With r2SCAN+D3(BJ)-ATM, we obtain for SbI3Cl8 in P-1, triclinic a cell volume per atom of 32.0 Å3/atom. When it is measured, the volume is 31.29 Å³/atom (diffraction).
Calculations on ordered In0.5Ga1.5O3 in Cm, monoclinic ((001) biaxial strain, ε∥ = +4.5%, ε⊥ = 0) with PBE yield a calculated band gap of 0.94 eV. In experiments on In0.5Ga1.5O3 (alloy), the band gap is 4.55 eV (film).
Calculations on ordered Ge0.2Si0.8C in R3m, rhombohedral with PBE yield a formation enthalpy of -0.13 eV/atom.
Calculations on AgGaSeTe in P4mm with r2SCAN yield a density of states N(E) averaged over approximately EF ± 0.2 eV of 0.377 states/eV per atom and an average electron speed at the Fermi level of 6.899 10⁵ m/s.
Calculations on HfSnSe4 in C2/m, monoclinic ((100) plane strained biaxially by +2.4%) with PBE+D3(BJ) yield a cell volume per atom of 25.9 Å3/atom.
Calculations on BiSbSe3 in Cm, monoclinic with PET-OMat-S+D3(BJ) (machine-learned potential) yield a lowest optical-branch frequency at the BZ center (negative for an imaginary mode) of 29.66 cm-1.
With PBE, we obtain for L12 Ni3Pt in Pm-3m a net magnetic moment μ of 0.62 μ_B/atom. Experiment gives Ni3Pt (Pm-3m) a saturation moment per atom of 0.415 μB (Cu3Au type, 0 K, ordered state).
Calculations on a sheet of Hf2TaSe6 (+1.6% biaxial strain in its plane) with PBE yield a density of states N(E) averaged over approximately EF ± 0.2 eV of 0.357 states/eV per atom, a strain energy of 4.750 meV/atom and a mean in-plane 2D stress (positive = tensile) of 1.291 N/m.
Calculations on CoMo3 in Immm, orthorhombic with EAM (force field) (remark: not the ground state) yield a bulk modulus K of 184 GPa.
With SCAN, we obtain for RbZn2BO3Br2 in R32, rhombohedral a cell volume per atom of 23.2 Å3/atom.
With PBE, we obtain for La3TiAl2O9 in P4/mmm, tetragonal (uniaxially strained by -1% along [110]) a net magnetic moment μ of 0.05 μ_B/atom.
With r2SCAN, we obtain for Ag2TaSbO6 in R-3 (remark: doubtful: it includes the strain energy of another functional's geometry) a formation enthalpy of -1.70 eV/atom.
Calculations on PdSi in P213 with MACE-MPA-0 (machine-learned potential) yield a Voigt–Reuss–Hill shear modulus of 23.32 GPa, a Young's modulus E in the Hill approximation of 65.55 GPa, a c11 of 139.5 GPa, a c12 of 104.0 GPa and a c44 of 28.01 GPa.
With revPBE, we obtain for SbGa2AlN4 in P-42m, tetragonal a density of states N(E) averaged over approximately EF ± 0.2 eV of 0.212 states/eV per atom.
With PBE, we obtain for cubic BaTiO3 in Pm-3m a cell parameter a of 4.019 Å, a mass density of 5.964 g/cm³, a mean NN distance of 2.176 Å and a shortest distance between titanium and a neighbouring atom of 2.010 Å. In the lab, it shows a = 4.006 Å (cubic perovskite, ceramic, powder XRD Rietveld) and a density of 6.02 g/cm³ (cubic).
Calculations on VMoN2 in P63/mmc (+0.8% biaxial strain in the (0001) plane) with MACE-MPA-0 (machine-learned potential) yield a strain energy of 2.472 meV/atom and a ⟨σ∥⟩ (tension positive) of 5.147 GPa.